Simulation summary

Cu4Si4Zr3 (C2/m), Ta on the Zr site (12-fold site), 1 of 9 replaced by r2SCAN → length of lattice vector a 7.483 angstrom, lattice parameter b 13.01 angstrom, unit-cell parameter c 3.892 angstrom, average of the 12 shortest interatomic distances from the doping site 2.816 angstrom, change in cell volume per atom -1.006 %
PdCo7Si2Ge2 (Pm) by r2SCAN → length of lattice vector a 5.068 angstrom, lattice parameter b 3.788 angstrom, unit-cell parameter c 7.135 angstrom
Ag2PbGeS4 (Ama2) by r2SCAN → length of lattice vector a 10.18 angstrom, lattice parameter b 10.40 angstrom, unit-cell parameter c 6.894 angstrom
AuPt4, (101) thin film, slab thickness ca. 10 Å, Miller indices {531} referred to the underlying cubic lattice by PBEsol → length of lattice vector a 4.844 angstrom, lattice parameter b 4.844 angstrom, mean nearest-neighbour (NN) spacing 2.661 angstrom, vertical distance between the top and bottom atoms 8.816 angstrom
D022 Pd3Ta (I4/mmm), Fe on the Pd site (site 1 of 2), 1 of 27 replaced by PBEsol → length of lattice vector a 3.865 angstrom, unit-cell parameter c 7.956 angstrom, average of the 12 shortest interatomic distances from the doping site 2.725 angstrom, change in cell volume per atom -0.505 %
Ag2Mg13 (P-1), Cu on the Ag site, 1 of 6 replaced by r2SCAN (remark: doubtful: the k-mesh, or the interpolation on it, may be too coarse) → length of lattice vector a 5.894 angstrom, lattice parameter b 7.658 angstrom, unit-cell parameter c 7.788 angstrom
Hf2Pt9Zn (P4/mmm) by r2SCAN → length of lattice vector a 3.980 angstrom, unit-cell parameter c 11.84 angstrom
zinc-blende cadmium selenide (F-43m), Ge on the Cd site, 1 of 16 replaced by r2SCAN → length of lattice vector a 6.147 angstrom, average of the 4 shortest interatomic distances from the doping site 2.704 angstrom, change in cell volume per atom 0.645 %
ordered Sc0.25Al0.75N (Amm2) by HSE06 → length of lattice vector a 3.171 angstrom, lattice parameter b 6.383 angstrom, unit-cell parameter c 9.005 angstrom
niobium diarsenide (NbAs2) (C2/m) by r2SCAN → length of lattice vector a 9.373 angstrom, lattice parameter b 3.418 angstrom, unit-cell parameter c 7.839 angstrom, cell angle beta (conventional cell) 119.5 degrees [lab value: a = 9.356, b = 3.383, c = 7.797 Å (powder X-ray diffraction, on the paper's own axes)]
Al2CuIr2NiZr2 (P-4m2), Hf on the Zr site, 25% Hf substitution by r2SCAN → length of lattice vector a 4.428 angstrom, unit-cell parameter c 6.228 angstrom, average of the 8 shortest interatomic distances from the doping site 2.687 angstrom, change in cell volume per atom -0.418 %
GdPt2Si2 (P4/nmm), Co on the Pt site (5-fold site), 12.5% Co substitution by PBEsol → length of lattice vector a 4.118 angstrom, unit-cell parameter c 9.789 angstrom, average of the 5 shortest interatomic distances from the doping site 2.226 angstrom, change in cell volume per atom -2.595 %
Al6Co3Ni2Rh (Fmmm) by r2SCAN → length of lattice vector a 5.736 angstrom, lattice parameter b 5.748 angstrom, unit-cell parameter c 17.36 angstrom
CdS3TeZn3 (P3m1) by r2SCAN → length of lattice vector a 3.979 angstrom, unit-cell parameter c 26.75 angstrom
Y2ZrN3 (I4/mmm), Sc substituting for Y, 1 in 10 by r2SCAN → length of lattice vector a 3.366 angstrom, unit-cell parameter c 14.24 angstrom, average of the 6 shortest interatomic distances from the doping site 2.337 angstrom, change in cell volume per atom -1.501 %
Ti2WAl (Fm-3m), Hf substituting for Ti, 1 in 16 by r2SCAN → length of lattice vector a 6.360 angstrom, average of the 8 shortest interatomic distances from the doping site 2.807 angstrom, change in cell volume per atom 1.084 %
Cl6CsLiTe (P312) by r2SCAN → length of lattice vector a 6.654 angstrom, unit-cell parameter c 7.885 angstrom, density ρ 2.637 g cm⁻³, mean nearest-neighbour (NN) spacing 2.665 angstrom, closest atom–atom distance 2.560 angstrom
BiFe2O6Sc (R3), Co on the Fe site (site 2 of 2), 12.5% Co substitution by r2SCAN → length of lattice vector a 5.373 angstrom, unit-cell parameter c 13.92 angstrom, average of the 6 shortest interatomic distances from the doping site 1.968 angstrom, change in cell volume per atom -1.628 %
Ga4In2PSb5 (P3m1), As on the Sb site (site 1 of 5), 1 of 20 replaced by r2SCAN → length of lattice vector a 4.334 angstrom, unit-cell parameter c 21.52 angstrom, average of the 4 shortest interatomic distances from the doping site 2.594 angstrom, change in cell volume per atom -0.951 %
trirutile magnesium tantalate, Au on the Mg site, 1 of 4 replaced by r2SCAN → length of lattice vector a 4.756 angstrom, unit-cell parameter c 9.296 angstrom, average of the 6 shortest interatomic distances from the doping site 2.266 angstrom, change in cell volume per atom 2.519 %
Ga2SbS4 (I4/m) by r2SCAN → length of lattice vector a 7.396 angstrom, unit-cell parameter c 6.090 angstrom
PdTe2 (P-3m1) by r2SCAN → length of lattice vector a 4.072 angstrom, unit-cell parameter c 5.222 angstrom [lab value: a = 4.037, c = 5.126 Å (Cd(OH)2 type, 293 K, X-ray powder diffraction)]
RbAg2PS2Se2 (C2) by PBEsol → length of lattice vector a 10.37 angstrom, lattice parameter b 6.637 angstrom, unit-cell parameter c 6.862 angstrom
α-manganese molybdate, Al on the Mn site (site 2 of 2), 25% Al substitution by r2SCAN (remark: not the ground state) → length of lattice vector a 10.10 angstrom, lattice parameter b 9.422 angstrom, unit-cell parameter c 7.092 angstrom, average of the 6 shortest interatomic distances from the doping site 1.944 angstrom, change in cell volume per atom -5.165 %
InGaSTe, Sn substituting for Ga in a sheet, 1 in 9 by r2SCAN → length of lattice vector a 3.981 angstrom, vertical distance between the top and bottom atoms 5.254 angstrom, average of the 4 shortest interatomic distances from the doping site 2.854 angstrom, change in the in-plane area per atom 0.670 %
A15 niobium-germanium, Pb on the Ge site, 1 of 8 replaced by r2SCAN → length of lattice vector a 5.174 angstrom, average of the 12 shortest interatomic distances from the doping site 2.978 angstrom, change in cell volume per atom 1.594 %
Ba3O7Sn2 (Cmmm), S on the O site (site 4 of 4), 1 of 14 replaced by r2SCAN → length of lattice vector a 4.160 angstrom, unit-cell parameter c 4.116 angstrom
In4PAsSb2 (P3m1), Se substituting for As, 1 in 4 by r2SCAN → length of lattice vector a 4.461 angstrom, unit-cell parameter c 14.57 angstrom, average of the 4 shortest interatomic distances from the doping site 2.796 angstrom, change in cell volume per atom 0.988 %
InN3Zr4 (P63/mmc), C on the N site (site 2 of 2), 1 of 18 replaced by r2SCAN → length of lattice vector a 3.265 angstrom, unit-cell parameter c 25.60 angstrom, average of the 6 shortest interatomic distances from the doping site 2.275 angstrom, change in cell volume per atom 0.328 %
GeI2La2 (R-3m) by rev-vdW-DF2 → length of lattice vector a 4.455 angstrom, unit-cell parameter c 32.37 angstrom, density ρ 5.411 g cm⁻³, mean nearest-neighbour (NN) spacing 3.160 angstrom, mean spacing of neighbouring layers 10.79 angstrom [lab value: a = 4.465, c = 32.591 Å (diffraction)]
CsF6HPt (C2) by r2SCAN → length of lattice vector a 8.022 angstrom, lattice parameter b 8.539 angstrom, unit-cell parameter c 4.818 angstrom
Ga2Ge2O7 (C2/m), Al on the Ge site, 1 of 6 replaced by r2SCAN → length of lattice vector a 6.099 angstrom, lattice parameter b 8.446 angstrom, unit-cell parameter c 4.882 angstrom, average of the 4 shortest interatomic distances from the doping site 1.780 angstrom, change in cell volume per atom -0.355 %